DFT results

According to PBEsol, the point defect In_i^0 in cubic CoInSb (space group F-43m, No. 216) (24-atom cell) has a D(E) averaged from about 0.4 eV below to about 0.4 eV above E_F of 0.485 states/eV per atom.

According to PBEsol, the point defect Fe_Pt^0 in tetragonal PtFeZr2Sb2 (space group I-42d, No. 122) (24-atom cell) (remark: doubtful) has a total magnetic moment per cell of 2 μB.

At the PBEsol level, the point defect V_Ir^0 in tetragonal AlIr2TiY (space group I-4m2, No. 119) (25-atom cell, from the pure elements) shows a ΔE_f of 2.9 eV.

According to r²SCAN-L, triclinic Sn2Zn2AgCu3S8 (space group P1, No. 1) (remark: doubtful: it includes the strain energy of another functional's geometry) has a formation energy referenced to the Pmc21 phases of Cu2ZnSnS4 and Ag2ZnSnS4 of 5.496 meV atom⁻¹.

At the r²SCAN+SOC level, the point defect Ta_W^0 in rhombohedral WTa3 (space group R-3m, No. 166) (32-atom cell) shows a D(E) averaged from about 0.4 eV below to about 0.4 eV above E_F of 1.048 states/eV per atom.

According to PBEsol+DMFT, Cd substituting for Mn in MnPdTe (space group R3m) (1 in 8) has a long-time d-shell moment in the paramagnet (maximum over sites) of 4.197 μB and a largest instantaneous d-shell moment m_inst of 4.252 μB.

According to SevenNet-l3i5 (machine-learned potential), the point defect Se_Te in triclinic Sn3Te2S2 (space group P-1, No. 2) (1 in 10) has a substitutional energy of -0.3 eV.

At the PBEsol level, orthorhombic Zn2MnN3 (space group Cmc21, No. 36) (remark: not the ground state) shows a unit-cell parameter a of 9.416 Å, a unit-cell parameter b of 5.449 Å, a length of lattice vector c of 5.153 Å, a theoretical density of 5.722 g/cc, a mean distance to the closest neighbouring atom of 1.836 Å and a shortest interatomic distance d_min of 1.739 Å.

According to r2SCAN, a neutral Zr vacancy (next to 4 S and 2 Se) in a sheet of Zr3S2Se3Te (27-atom cell, from the pure elements) has a ΔE_f of 6.5 eV.

According to PBEsol, In3Ga2PSb4 (space group Imm2) has a D(E) averaged from about 0.4 eV below to about 0.4 eV above E_F of 0.070 states/eV per atom.

At the PBEsol level, the tetragonal InLi2SbSe4 (100) surface (space group I-4m2, No. 119) (5.6 Å film) shows an E_vac − E_CBM of 4.3 eV.

According to LDA, the (100) surface of MnCoNi2 (space group I4/mmm) (3.5 Å film) has a net magnetic moment μ of 1.7 μB per atom.

According to SevenNet-0 (machine-learned potential), the tetragonal RhZnYGe2 (100) surface (space group I-4m2, No. 119) (8.0 Å film) has a surface energy of 0.9 J/m².

According to SG4, monoclinic Ru12RhPd (space group P2/m, No. 10) has a V/N of 13 A^3/atom.

At the r2SCAN level, the point defect In_Fe in a sheet of Ga2Fe2S5 (1 in 8) (remark: not the ground state; doubtful: the cells may be in different spin or electronic states, so their differences needn't come from the stated change) shows a D(E) averaged from about 0.4 eV below to about 0.4 eV above E_F of 0.276 states/eV per atom.

According to HISS, the orthorhombic Zn2HgSSe2 (010) surface (space group Imm2, No. 44) (4.0 Å film) (remark: doubtful: it includes the strain energy of another functional's geometry) has a surface energy of 0.3 J/m².

According to HSE06, the α-lead(II) chloride (001) surface (14.9 Å film) has a theoretical minimum direct band gap of 3.866 eV. In experiments on PbCl2 (Pnma), the band gap is 4.86 eV (probably a direct gap, at an unstated temperature, from optical spectra, on microcrystals embedded in NaCl).

At the HSE06 level, the (11-20) surface of SrCaNiZn (space group R3m) (4.2 Å film) shows a theoretical E_g of 0.0 eV.

According to LDA, the point defect Ti_Sb in a sheet of Cu2Sb2S5 (1 in 8) (remark: doubtful: the cells may differ in a second way, such as a distortion that only some of them made, so their differences needn't come from the stated change) has a D(E) averaged from about 0.4 eV below to about 0.4 eV above E_F of 0.514 states/eV per atom.

At the PBEsol level, trigonal PtPdSb2 (space group P-3m1, No. 164) shows a theoretical E_g of 0.0 eV.

At the r2SCAN level, the cubic CuNiScMg (110) surface (space group F-43m, No. 216) (4.4 Å film) shows a theoretical E_g of 0.0 eV.

At the GAM level, tetragonal Cd2HfMg (space group P4/mmm, No. 123) shows a V/N of 22 A^3/atom.

According to v2-sregTM, cubic BiNiHo (space group F-43m, No. 216) has a theoretical E_g of 0.0 eV.

At the PBEsol level, the point defect V_O^0 (next to 2 Nb) in monoclinic Nb3Ca2O8 (space group C2/m, No. 12) (26-atom cell) shows a D(E) averaged from about 0.4 eV below to about 0.4 eV above E_F of 0.306 states/eV per atom.

At the rev-vdW-DF2 level, the (11-20) surface of SrZn2In (space group R3m) (8.8 Å film) (remark: doubtful) shows a D(E) averaged from about 0.2 eV below to about 0.2 eV above E_F of 0.606 states/eV per atom.

According to PBEsol, a neutral Ge-on-Ta antisite in Ta4VGe3 (space group C2/c) (32-atom cell, from the pure elements) has a ΔE_f of 1.7 eV.

At the r²SCAN+D4 level, the rhombohedral Zn3HgCdTe5 (11-20) surface (space group R3m, No. 160) (6.6 Å film) shows a surface energy of 0.3 J/m².

According to r2SCAN, the tetragonal Bi4Y5Se (100) surface (space group I4/m, No. 87) (19.4 Å film) has an electron work function of 3.5 eV.

At the PBEsol level, the rhombohedral Ag2CaLi2As2 (10-11) surface (space group R-3m, No. 166) (11.2 Å film) shows an ionization potential of 3.5 eV.

At the MS0 level, the point defect Ni_Fe in ε-Fe3Ge (5.56% Ni) shows a D(E) averaged from about 0.4 eV below to about 0.4 eV above E_F of 0.577 states/eV per atom, a spin polarization P close to the Fermi level of -11.76 %, a total magnetic moment per cell of 40.55 μB and a maximum local spin moment of 2.521 μB.

At the HSE06 level, a neutral Fr vacancy in FrGaP (space group Immm) (30-atom cell) shows a D(E) averaged from about 0.4 eV below to about 0.4 eV above E_F of 0.159 states/eV per atom.

According to r2SCAN, the rutile germania (100) surface (6.6 Å film) has an E_vac − E_CBM of 5.9 eV.